DFT (r2SCAN) predicts that a W substitutional on Ru in WC-type RuB (sublattice concentration 1/18) has a lattice parameter along the a axis of 2.860 angstrom, a c lattice constant of 2.859 angstrom, a ⟨d_NN⟩ (dopant site, 6-fold coordination) of 2.216 angstrom and a relative variation of the volume per atom of 0.709 %.
DFT (r2SCAN) predicts that Al1 Ga1 In1 N3 (space group P6_3mc) has a lattice parameter along the a axis of 3.266 angstrom and a c lattice constant of 16.10 angstrom.
r2SCAN+D3(BJ) predicts that a Bi substitutional on S (site 2 of 6) in Nb1 S3 Se1 W1 (space group P3m1) (sublattice concentration 1/24) has a lattice parameter along the a axis of 3.290 angstrom, a c lattice constant of 25.26 angstrom, a ⟨d_NN⟩ (dopant site, 3-fold coordination) of 2.856 angstrom and a relative variation of the volume per atom of 2.328 %.
DFT (r2SCAN) gives Cd3 Cl2 O2 (space group P2_1/c) a lattice parameter along the a axis of 6.435 angstrom, a unit-cell parameter b of 6.750 angstrom, a c lattice constant of 6.700 angstrom, a ρ_calc of 5.582 g/cm^3, an avg. NN distance r_NN of 2.310 angstrom and an angle between the a and c axes of the conventional cell of 115.9 degrees.
DFT (r2SCAN) gives C2 Ge5 Sn1 (space group Cm) a lattice parameter along the a axis of 12.04 angstrom, a unit-cell parameter b of 3.708 angstrom and a c lattice constant of 6.504 angstrom.
DFT (r2SCAN) predicts that Ga3 In1 N8 Sc4 (space group P3m1) has a lattice parameter along the a axis of 3.396 angstrom and a c lattice constant of 21.46 angstrom.
DFT (r2SCAN) gives Mn substituting for Ta (site 2 of 2) in TaIr (space group Pmma) (1 in 12) a lattice parameter along the a axis of 13.71 angstrom, a unit-cell parameter b of 2.863 angstrom, a c lattice constant of 4.805 angstrom, a ⟨d_NN⟩ (dopant site, 12-fold coordination) of 2.795 angstrom and a relative variation of the volume per atom of -0.917 %.
DFT (r2SCAN) predicts that W substituting for Nb (site 2 of 2) in Ti5Nb3CN7 (space group Cm) (1 in 6) has a lattice parameter along the a axis of 6.063 angstrom, a unit-cell parameter b of 8.632 angstrom, a c lattice constant of 6.119 angstrom, a ⟨d_NN⟩ (dopant site, 6-fold coordination) of 2.169 angstrom and a relative variation of the volume per atom of -0.439 %.
DFT (r2SCAN) gives a Cu substitutional on Co in Co4 Nb1 Ru1 (space group F-43m) (sublattice concentration 1/16) a lattice parameter along the a axis of 6.670 angstrom, a ⟨d_NN⟩ (dopant site, 6-fold coordination) of 2.382 angstrom and a relative variation of the volume per atom of 0.279 %.
hybrid DFT (HSE06) predicts that Te substituting for Se (site 1 of 3) in a sheet of GaSe (1 in 18) has a lattice parameter along the a axis of 3.790 angstrom, a unit-cell parameter b of 22.33 angstrom, a thickness d from the bottommost to the topmost atom of 5.248 angstrom, a ⟨d_NN⟩ (dopant site, 3-fold coordination) of 2.656 angstrom and a relative variation of the area per atom of 0.710 %.
DFT (PBEsol) gives Cu substituting for Co in CsCoCl3 (space group P63/mmc) (16.7% Cu) a lattice parameter along the a axis of 7.130 angstrom, a c lattice constant of 5.791 angstrom, a ⟨d_NN⟩ (dopant site, 6-fold coordination) of 2.431 angstrom and a relative variation of the volume per atom of 0.223 %.
r2SCAN+D3(BJ) gives an As substitutional on S (site 4 of 4) in Mo1 S8 Ta2 W1 (space group Imm2) (sublattice concentration 1/16) a lattice parameter along the a axis of 3.261 angstrom, a unit-cell parameter b of 24.42 angstrom, a c lattice constant of 5.652 angstrom, a ⟨d_NN⟩ (dopant site, 3-fold coordination) of 2.538 angstrom and a relative variation of the volume per atom of 0.352 %.
DFT (PBEsol) gives a W substitutional on Y (site 2 of 2) in bixbyite Y2O3 (sublattice concentration 1/16) a lattice parameter along the a axis of 10.49 angstrom, a ⟨d_NN⟩ (dopant site, 6-fold coordination) of 2.154 angstrom and a relative variation of the volume per atom of -1.431 %.
DFT (r2SCAN) gives As2 Si2 Ta1 V1 (space group P4mm) a lattice parameter along the a axis of 3.446 angstrom and a c lattice constant of 7.670 angstrom.
DFT (r2SCAN) gives Al3 Cu2 Ni2 (space group R3m) a lattice parameter along the a axis of 2.693 angstrom, a c lattice constant of 42.30 angstrom, a ρ_calc of 6.101 g/cm^3, an avg. NN distance r_NN of 2.474 angstrom and a min. internuclear distance of 2.407 angstrom.
DFT (r2SCAN) predicts that Ti1 W1 (space group Pmmn) has a lattice parameter along the a axis of 4.503 angstrom, a unit-cell parameter b of 6.360 angstrom and a c lattice constant of 9.035 angstrom.
DFT (PBEsol) gives Heusler TiCo2Sn a lattice parameter along the a axis of 6.004 angstrom, a ρ_calc of 8.731 g/cm^3, an avg. NN distance r_NN of 2.600 angstrom and a min. internuclear distance of 2.600 angstrom. When it is measured, a = 6.07 Å (L2_1 full Heusler) and the density is 8.49 g/cm³ (AlCu2Mn type, X-ray density).
DFT (r2SCAN) predicts that an Al substitutional on Pb (site 3 of 7) in Pb7 S1 Se4 Te2 (space group Fmm2) (sublattice concentration 1/14) (remark: doubtful: the k-mesh, or the interpolation on it, may be too coarse) has a lattice parameter along the a axis of 6.152 angstrom and a unit-cell parameter b of 6.254 angstrom.
DFT (r2SCAN) gives an In substitutional on Ge (site 2 of 7) in Ge7 Y4 (space group P2_1) (sublattice concentration 1/28) a lattice parameter along the a axis of 5.871 angstrom, a unit-cell parameter b of 11.80 angstrom, a c lattice constant of 7.460 angstrom, a ⟨d_NN⟩ (dopant site, 3-fold coordination) of 2.630 angstrom and a relative variation of the volume per atom of 1.000 %.
DFT (r2SCAN) predicts that Ta7Ru6B8 (space group P6/m) has a lattice parameter along the a axis of 9.523 angstrom and a c lattice constant of 3.105 angstrom.
DFT (r2SCAN) gives a C substitutional on N (site 2 of 4) in Ga1 In3 N4 (space group P3m1) (sublattice concentration 1/16) a lattice parameter along the a axis of 3.456 angstrom, a c lattice constant of 11.33 angstrom, a ⟨d_NN⟩ (dopant site, 4-fold coordination) of 2.158 angstrom and a relative variation of the volume per atom of 0.456 %.
DFT (r2SCAN) predicts that Ge1 Sc3 Te2 (space group C2/c) has a lattice parameter along the a axis of 7.144 angstrom, a unit-cell parameter b of 12.20 angstrom and a c lattice constant of 7.039 angstrom.
r2SCAN+rVV10 gives Se substituting for Te (site 1 of 4) in TiMoTe4 (space group P-3m1) (1 in 24) a lattice parameter along the a axis of 3.633 angstrom, a c lattice constant of 28.04 angstrom, a ⟨d_NN⟩ (dopant site, 3-fold coordination) of 2.552 angstrom and a relative variation of the volume per atom of -0.695 %.
DFT (r2SCAN) predicts that Al8 Ti1 (space group I4/mmm) has a lattice parameter along the a axis of 8.578 angstrom, a c lattice constant of 3.894 angstrom, a ρ_calc of 3.056 g/cm^3, an avg. NN distance r_NN of 2.790 angstrom and a min. internuclear distance of 2.785 angstrom.